First-principles data

Compound; Symmetry; System; Method; Result; experimental value
trigonal Mg6PdRh2(0001) slab; P-3m1; 16.9 Å film; r²SCAN; work function 3.16 eV; -
delafossite silver indium oxide; -; -; r²SCAN; "lattice constant a 3.290 Å; lattice constant c 18.96 Å"; a = 3.276, c = 18.875 Å (3-layer polytype, powder X-ray diffraction)
WMo3Se3Te5; P1; -; PBEsol+DMFT; "largest lasting moment of a d shell in the paramagnet 0.044 μB; largest instantaneous moment of a d shell 1.782 μB"; -
tetragonal FeNi2Pt(100) slab; I4/mmm; 5.5 Å film; PBEsol+DMFT; "largest lasting moment of a d shell in the paramagnet 2.875 μB; largest instantaneous moment of a d shell 2.983 μB"; -